Compound & Space group & Functional & Result & measured \\
\hline
CsInGeTe4 & P2, #3 & r2SCAN+rVV10 & mean atomic volume 41.6 A^3/atom & - \\
NaIO3·H2O & P1, #1 & r2SCAN+rVV10 & E_form -0.99 eV/atom & NaIO3(H2O) (phase not stated): formation enthalpy -186.3 kcal/mol (298 K) \\
CaZnAsF & R-3m, #166 & r2SCAN+rVV10 & net magnetic moment μ 0.00 Bohr magnetons per atom & - \\
defect chalcopyrite ZnIn2Se4 & - & r2SCAN & high-frequency dielectric constant ε_∞ (r2SCAN) 6.88 & ZnIn2Se4 (I-4): electronic permittivity 6.84 (film, nanostructure, transmittance and reflectance) \\